Compound & Space group & Case & Method & Remark & Calculated band gap [eV] & experiment \\
\hline
cubic ScOs$_2$ & #227 & fixed NpOs$_2$ cell & DFT (LDA) & - & 0.00 & unstrained ScOs2 (C14, P63/mmc): band gap = 0 eV (a metal, no gap) \\
trigonal Ba$_3$MgTa$_2$Se$_9$ & #164 & - & r2SCANh & - & 0.66 & - \\
tetragonal Gd$_2$AgZn & #123 & +2% (001) biaxial strain, out-of-plane dimension fixed & MS-B86bl & - & 0.00 & - \\
Na2CdGeSe3Te & Cm & - & DFT-PBEsol & - & 0.48 & - \\
monoclinic ordered Cs$_{0.4}$Na$_{0.6}$Br & #12 & fixed Rb$_2$Na$_3$Br$_5$ cell & RS-DDH & - & 6.90 & - \\
orthorhombic CrCo$_2$ & #62 & - & DFT-PBEsol & - & 0.00 & - \\
Sc2Rh4SnGe & P4/nmm & - & HISS & - & 0.00 & - \\
trigonal Ce$_2$HfO$_6$ & #164 & -2% [0001] uniaxial strain & DFT (r2SCAN) & - & 1.90 & - \\
monoclinic FeCoMn$_4$ & #11 & fixed FeCoNi$_4$ cell & hybrid DFT (HSE06) & - & 0.00 & - \\
hexagonal NaSnSb & #186 & - & DFT-PBEsol & - & 0.00 & - \\
monoclinic TiWPd$_2$Si$_2$ & #11 & fixed TiWNi$_2$Si$_2$ cell & LAK & - & 0.00 & - \\
tetragonal NbGeAs & #129 & - & vdW-DF3-opt1 & - & 0.00 & - \\
rhombohedral ZrNb$_3$Se$_8$ & #166 & ε$_{biax}$ = -2.4% in the (0001) plane & hybrid DFT (HSE06) & - & 0.00 & - \\
triclinic Cu$_2$ZnZrSSe$_3$ & #1 & - & mBJ & - & 1.12 & - \\
orthorhombic CaSc$_2$O$_4$ & #62 & [100], [010] shear strain component = +5.4% & DFT (r2SCAN) & - & 4.02 & - \\
cubic ordered Be$_3$Cd$_{0.5}$Hg$_{0.5}$S$_4$ & #216 & - & DFT (LDA) & - & 2.52 & - \\
monoclinic ordered Zr$_{0.5}$Ti$_{0.5}$Se$_2$ & #10 & -3% [010] uniaxial strain & DFT (LDA) & - & 0.00 & - \\
monoclinic ordered Rb$_2$Na$_{0.5}$Li$_{0.5}$BP$_2$ & #8 & fixed K$_4$NaLiB$_2$P$_4$ cell & hybrid DFT (HSE06) & - & 2.47 & - \\
monoclinic Ca$_2$RuAsO$_6$ & #12 & - & DFT-PBEsol & - & 0.00 & - \\
MgHfO3 & R-3 & - & TASK & - & 6.56 & - \\
orthorhombic CaF$_2$ & #62 & - & WC & - & 7.61 & CaF2 (Fm-3m): optical gap = 11.2 eV (VUV reflectance) \\
cubic Ba$_2$FePbO$_6$ & #225 & - & HSE12s & not the ground state & 0.00 & - \\
PdCoNiAuIn6 & Pm & +3% biaxial strain in the (001) plane, other dimensions held & DFT (r2SCAN) & - & 0.00 & - \\
monoclinic C$_{12}$H$_{28}$NiP$_2$Se$_4$ & #14 & at p = 1.5 GPa & r2SCAN+rVV10 & - & 1.29 & - \\
rhombohedral GaB$_4$N$_2$P$_3$ & #160 & - & vdW-DF & - & 0.00 & - \\
cubic TiMo$_2$ & #227 & - & BLYP & - & 0.00 & - \\
orthorhombic YIr$_2$B$_2$ & #70 & - & HISS+SOC & - & 0.00 & - \\
Ni2GeSi & P21/m & +2% biaxial strain in the (001) plane, other dimensions held & LAK & - & 0.00 & - \\
trigonal Cd$_3$Mg$_3$S$_2$Se$_4$ & #156 & -2% [11$\bar{2}$0] uniaxial strain & mTASK & - & 3.06 & - \\
trigonal VPt$_2$Se$_3$Te$_3$ & #156 & - & HSE06+D3(BJ) & - & 0.00 & - \\
rhombohedral ordered Mg$_{0.2}$Hg$_{0.8}$Se$_{0.2}$Te$_{0.8}$ & #160 & fixed MgCd$_4$SeTe$_4$ cell & DFT-PBEsol & - & 0.00 & - \\
orthorhombic TaPd$_3$ & #59 & - & LDA (VWN) & - & 0.00 & - \\